According to DFT-r2SCAN, HfZr3O8 [Amm2] (remark: doubtful: it includes the strain energy of another functional's geometry) has an energy of formation of -3.80 eV/atom. According to DFT-PBEsol, AuAgSb [P4/nmm] has an energy of formation of 0.01 eV/atom. Experimentally, NiPt (P4/mmm) has a formation enthalpy of -19 kJ/mol (298 K, calorimetry). According to DFT-r2SCAN, NiPt [R3̄m] (remark: doubtful: it includes the strain energy of another functional's geometry) has an energy of formation of -0.02 eV/atom. At the MACE-MPA-0 (machine-learned potential) level, AgCu₃O₈ [Amm2] (remark: doubtful: it relaxed to a cell whose proportions differ from the given one's by over 8%) shows an energy of formation of -0.11 eV/atom. According to DFT-PBEsol, AlB3N2P2 [P3m1] has an energy of formation of -0.57 eV/atom. At the DFT-r2SCAN level, Al2Pb [Fm-3m] shows an energy of formation of 0.53 eV/atom. According to RPBE+D3, CuGaBr₄ [P2/m] (remark: doubtful: it includes the strain energy of another functional's geometry) has an energy of formation of -0.68 eV/atom. At the PET-OMat-S (machine-learned potential) level, CoNiAl [Cm] shows an energy of formation of -0.30 eV/atom.